DFT results

Task: estimate the PET-MAD-S 1.6+D3(BJ) (machine-learned potential) result for BiSbSeTe2 [No. 8] (-1.6% [100] uniaxial strain).
Answer: average volume per atom 32 Å³ per atom

Q: What does DFT (PBE) give for Ca2TiCrO6 [No. 123]?
A: The average volume per atom is 11 Å³ per atom.

Q: What does SevenNet-0 (machine-learned potential) give for KPbAs [No. 131]?
A: The average volume per atom is 35 Å³ per atom.

Task: estimate the PW91 result for Pb6S5Se [P-6m2].
Answer: average volume per atom 34 Å³ per atom

Q: What does PBE+D3(BJ) give for InGa3S4 [No. 156] (-1.5% [1-100] uniaxial strain)?
A: The average volume per atom is 23 Å³ per atom.

Task: estimate the DFT (PBEsol) result for PbSnSe2 [No. 166].
Answer: average volume per atom 28 Å³ per atom

Task: estimate the r2SCAN meta-GGA result for Cs2LiInCl6 [No. 166] (+0.8% (0001) biaxial strain).
Answer: average volume per atom 29 Å³ per atom
In the lab, unstrained Cs2LiInCl6 (R-3m) shows a volume of 28.02 Å³/atom (diffraction).

Task: estimate the AM05 result for Cr2MoO9 [No. 123] (under an applied pressure of 2.5 GPa).
Answer: average volume per atom 12 Å³ per atom

Q: What does PET-OMat-S (machine-learned potential) give for LuAu3Al7 [No. 167] (+1% [11-20] uniaxial strain)?
A: The average volume per atom is 18 Å³ per atom.
When unstrained LuAu3Al7 (R-3c) is measured, the volume is 17.52 Å³/atom (diffraction).

Task: estimate the DFT (PBEsol) result for Pt2Pd3RuSi3 [No. 6] (-2.25% [100] uniaxial strain).
Answer: average volume per atom 14 Å³ per atom

Q: What does rVV10 give for CSi2O6 [No. 5]?
A: The average volume per atom is 10 Å³ per atom.

Q: What does DFT (PBEsol) give for AuNiPdSn [No. 156] (+2.4% (11-20) biaxial strain)?
A: The average volume per atom is 18 Å³ per atom.